## Ti₄ZnCoN₂ (Amm2)
DFT (r2SCAN) results
crystallographic density Dx: 5.969 g/cm3
mean distance to the closest neighbouring atom: 2.161 Å
lattice constant a: 4.164 Å
unit-cell parameter b: 2.943 Å
lattice constant c: 15.61 Å
average distance d_avg from Zn to the 2 nearest atoms: 2.450 Å

## TaWV₂S₈ (Pmm2), +1.6% equibiaxial strain in (010)
rVV10 results
remark: without LO-TO splitting
highest-frequency Γ mode without LO–TO splitting: 384 cm-1

## Y₂HfZrSb₂ (Immm)
hybrid DFT (HSE06) results
calculated E_gap: 0.00 eV

## SiC (Imm2), +1.6% biaxial strain in the (100) plane, other dimensions held
DFT (r2SCAN) results
mean distance to the closest neighbouring atom: 1.787 Å
shortest Si nearest-neighbour distance: 1.907 Å
distance from Si to its farthest first-shell neighbor: 1.950 Å

## Au₄SiP (R-3m)
PET-OMat-S (machine-learned potential) results
c44: 20.30 GPa
Poisson's ratio (Voigt–Reuss–Hill average): 0.412
longitudinal wave velocity of the polycrystalline aggregate: 3.100 km/s
vt (polycrystal): 1.199 km/s
Debye temperature ΘD from the average sound velocity: 152.4 K

## C₂H₃AgClN (P2₁/m), at 1.5 GPa
PBEsol+D3 results
calculated E_gap: 2.83 eV

## NaLiRaSnSe4 (I-4), +1.2% uniaxial strain along [001]
DFT (r2SCAN) results
volume: 29.7 Å³ per atom

## Ga₂PN (P4/mmm)
MACE-MPA-0 (machine-learned potential) results
ω_max(Γ) of the simulation cell: 310.0 cm-1

## LiRhIn₂ (Fm-3m)
MACE-MPA-0 (machine-learned potential) results
min. optical phonon freq. at Γ (imag. as negative): 117.0 cm-1

## LaZnCu₄ (F-43m)
r²SCAN+SOC results
formation energy per atom: -0.15 eV per atom

## Ba₄SnSiTe₈ (Pm)
optB86b-vdW results
hole effective mass mh* harmonically averaged over directions: 0.324 m0

## InGa₃AlP₅ (Cm)
DFT-PBEsol results
bulk modulus: 81 GPa

## La₄N₂O₃ (C2/m)
MACE-MPA-0 (machine-learned potential) results
min. optical phonon freq. at Γ (imag. as negative): 58.96 cm-1

## FeAsSiO (P4mm)
DFT (r2SCAN) results
remark: not the ground state
magnetic moment per atom: 0.00 μ_B/atom

## Zn6HgSe3Te4 (R3m), on the lattice of Cd6HgSe3Te4
HISS results
calculated E_gap: 0.61 eV

## Cu2Ga2Se3Te (C2), +2.4% shear strain between [100] and [010]
hybrid DFT (HSE06) results
remark: without LO-TO splitting
highest-frequency Γ mode without LO–TO splitting: 244 cm-1

## wurtzite BeS (P63mc), at 1.5 GPa
HSEsol results
volume: 13.9 Å³ per atom

## Na₅CuSb₂ (R-3m)
DFT (r2SCAN) results
effective mass of electrons: 0.49 m0

## MgZrNi2 (P4/mmm)
DFT (r2SCAN) results
lattice constant a: 3.156 Å
lattice constant c: 6.224 Å
crystallographic density Dx: 6.237 g/cm3
mean distance to the closest neighbouring atom: 2.699 Å

## BaMgNa₂V₂O₈ (P-3)
r²SCAN+D3(BJ)-ATM results
volume: 13.1 Å³ per atom

## Ru₃Ir₂Ag (P3m1)
MACE-MPA-0 (machine-learned potential) results
min. optical phonon freq. at Γ (imag. as negative): 53.32 cm-1

## In₂BNP₂ (Cm), -1.5% strain applied along the [001] axis
HISS results
calculated smallest direct gap: 1.220 eV
total energy per atom referenced to zero strain: 1.662 meV atom⁻¹
applied uniaxial stress (σ > 0 for tension): -2.112 GPa

## CuAlF₆ (R-3)
DFT-PBEsol results
c44: 75.19 GPa
highest spin moment of any atom: 1.149 μ_B
Poisson's ratio (Voigt–Reuss–Hill average): 0.118
longitudinal wave velocity of the polycrystalline aggregate: 5.483 km/s
vt (polycrystal): 3.609 km/s
Debye temperature ΘD from the average sound velocity: 531.6 K

## ilmenite-type MgGeO3 (R-3)
DFT (LDA) results
formation energy per atom: -2.51 eV per atom
lab value: MgGeO3 (phase not stated): formation enthalpy -1208.3 kJ/mol (298 K)

## PtSn4 (Ccce)
DFT-PBEsol results
volume: 23.4 Å³ per atom
lab value: volume 23.39 Å³/atom (diffraction)

## CaYZn₂Ge₂ (P-3m1)
HSEsol results
volume: 20.5 Å³ per atom

## Pt₃Ru₃GeSi₂ (P-62m)
PET-OMAD-S (machine-learned potential) results
c44: 65.69 GPa
Poisson's ratio (Voigt–Reuss–Hill average): 0.433

## Mg₃Cd₂HgTe₆ (P3m1)
MVS results
hole effective mass mh* harmonically averaged over directions: 0.438 m0

## RbKZn₂P₂ (P-3m1)
TASK results
hole effective mass mh* harmonically averaged over directions: 0.258 m0

## VF₂Cl₂ (P2/c), at 4.5 GPa
HSE12 results
magnetic moment per atom: 0.20 μ_B/atom

## Ga₃PAsSb (Imm2)
DFT (r2SCAN) results
lattice constant a: 4.068 Å
unit-cell parameter b: 4.069 Å
lattice constant c: 17.23 Å
crystallographic density Dx: 5.085 g/cm3
mean distance to the closest neighbouring atom: 2.462 Å

## CdAs₂O₆ (P-31m), using the MgAs₂O₆ cell parameters
GW (G₀W₀@r²SCAN) results
calculated E_gap: 5.40 eV